Calculated properties

Pt2SrB2C (I4/mmm) by derived from r²SCAN and from Eliashberg theory (on PBEsol's linear response) => thermodynamic critical field H_c at 0 K 0 mT
NbZr3N4 (Pm-3m) by DFT-r2SCAN => ΔE_f -1.72 eV per atom
Zr3NaTe3 (P63/m) by r²SCAN+rVV10 => calculated density 5.57 g/cc, formation energy ΔE_cp relative to the most competing phases 246 meV per atom, cohesive energy (E_coh) 4.57 eV per atom, N(E_F) 0.28 per eV per atom
ZnAl2P4 (P21/c) by DFT-r2SCAN => calculated density 2.86 g/cc, cohesive energy (E_coh) 3.69 eV per atom
CdSr (Pm-3m) by DFT-r2SCAN => minimum plasma energy over polarizations 5.19 eV, planar-surface α_s 33 %, plasmonic figure of merit −ε′/ε″ at 633 nm 0.57, spectral reflectance at 633 nm 59 %, visible light transmittance of a 10 nm thick film 41 %
Mg4B6O13 (I-43m) by DFT-r2SCAN => calculated density 2.94 g/cc, formation energy ΔE_cp relative to the most competing phases 19 meV per atom, cohesive energy (E_coh) 6.29 eV per atom
Sn2In2Sc (Cmmm), wavelength: 300, thickness: 10 by DFT-PBE => minimum plasma energy over polarizations 4.75 eV, spectral reflectance at 300 nm 74 %, plasmonic figure of merit −ε′/ε″ at 300 nm 1.54, color coordinate L* 89, colour coordinate a* 1, colour coordinate b* 2
BaPd2P2 (P4/mmm) by phonons alone in PBEsol, at 300 K => electron MFP at room temperature 10.7 nm
AgLaSb2 (I4/mmm) by r²SCAN+rVV10 => calculated density 7.70 g/cc, cohesive energy (E_coh) 4.10 eV per atom, N(E_F) 0.211 per eV per atom
Cr2B3 (Cmcm) by DFT-PBEsol => mean atomic volume 7.7 Å^3/atom [experiment: volume 8.10 Å³/atom (diffraction)]
Ca3Sr2Ge3 (Fmmm) by DFT-r2SCAN => calculated density 3.59 g/cc, cohesive energy (E_coh) 3.38 eV per atom, N(E_F) 0.164 per eV per atom
RhNbSb (P63mc) by DFT-r2SCAN => magnetic moment 0.00 μB/atom